Simulation summary

BiSbSeTe2, 2D sheet
functional: PBE
remark: doubtful
E_vac − E_VBM: 5.7 eV

TaV4CN4 (space group P3m1)
functional: MACE-MPA-0 (machine-learned potential)
average volume per atom: 9 Å³ per atom

Pb2Se2SnTe (space group Immm, No. 71)
functional: PBEsol
heat of formation: -0.4 eV per atom

GeSb2Se2Te2, 2D sheet, uniaxial ε = +0.75% along the shortest lattice translation
functional: HSE06@PBE
remark: doubtful
E_vac − E_CBM: 5.4 eV

AgAlSSe (space group R3m, No. 160)
functional: r2SCAN
heat of formation: -0.7 eV per atom

L12 Ni3Fe (space group Pm-3m), -1% biaxial strain in the (001) plane
functional: EAM (force field)
strain energy Es: 1.149 meV atom⁻¹
average in-plane normal stress (+ tensile, − compressive): -1.728 GPa

ordered InP0.5Sb0.5 (space group P-4m2, No. 115)
functional: PBE
C44: 29.88 GPa

MgZnTe2 (space group R3m)
functional: LDA
Voigt–Reuss–Hill shear modulus: 17.10 GPa
VRH-averaged elastic modulus E: 45.61 GPa
C11: 72.42 GPa
C12: 32.78 GPa
C13: 29.89 GPa

MoSeTe (space group P3m1, No. 156)
functional: LDA
calculated bandgap: 0.0 eV

O13Pb4Sb2Zr2 (space group Imm2, No. 44), 6 GPa
functional: r2SCAN
cell parameter a: 7.458 Å
cell length b: 7.468 Å
lattice parameter c: 10.56 Å
theoretical density: 8.258 g/cc
avg. NN distance rNN: 2.060 Å
minimum first-shell distance around Zr: 2.044 Å

ReS2Te2W (space group P3m1, No. 156)
functional: optB86b-vdW
Fermi-level density of states: 0.563 states/eV per atom

HfSe4Sn (space group Imma, No. 74)
functional: MS2
density of states N(E) averaged over approximately EF ± 0.4 eV: 0.142 states/eV per atom

W2MoO9 (space group P-3m1), +2.4% biaxial strain in the (11-20) plane, other dimensions held
functional: PET-OMat-S (machine-learned potential)
strain energy Es: 24.09 meV atom⁻¹
average in-plane normal stress (+ tensile, − compressive): 10.66 GPa

Re2SnTe8W (space group Pm, No. 6), 4 GPa
functional: r2SCAN
density of states N(E) averaged over approximately EF ± 0.4 eV: 0.563 states/eV per atom

TaRu3 (space group R-3m)
functional: SCAN
remark: doubtful: it includes the strain energy of another functional's geometry
heat of formation: -0.2 eV per atom

O5TaV (space group P2_1/m, No. 11), biaxial ε∥ = +1.5%, (010) plane
functional: PBEsol
average volume per atom: 13 Å³ per atom
expt.: unstrained O5TaV (Pnma): volume 16.19 Å³/atom (diffraction)

Al8O8Se3Te (space group C2/m, No. 12), 5 GPa
functional: PBEsol
average volume per atom: 15 Å³ per atom

ordered AlP0.25As0.75 (space group Pmm2, No. 25)
functional: GFN1-xTB (tight binding)
B0: 69 GPa

CZTS (space group I-42m, No. 121), sheared by +2.25% between the [110] and [001] axes
functional: PBEsol
avg. NN distance rNN: 2.303 Å
minimum first-shell distance around Sn: 2.438 Å
longest Sn–X distance (X = first-shell neighbor): 2.449 Å

ordered Al0.5Ga0.5N (space group P4/mmm, No. 123)
functional: PBEsol
B0: 249 GPa

ordered W0.5Mo0.5S2, 2D sheet, uniaxially strained in-plane by -0.75%, normal to a shortest lattice vector
functional: revPBE+SOC
E_vac − E_CBM: 4.1 eV

AlB7N8 (space group Cm), at 2 GPa
functional: PBE+D3(BJ)
cell parameter a: 13.22 Å
cell length b: 2.562 Å
lattice parameter c: 8.919 Å
theoretical density: 2.508 g/cc
avg. NN distance rNN: 1.459 Å
minimum first-shell distance around N: 1.382 Å

CrPSe4, 2D sheet, biaxially strained in plane by -1.2%
functional: PET-OMat-S (machine-learned potential)
strain energy Es: 1.954 meV atom⁻¹
mean in-plane stress (σxx + σyy)/2 (negative in compression): -0.716 N/m

Lu2In3Sn3 (space group Pmm2)
functional: PBE
calculated bandgap: 0.0 eV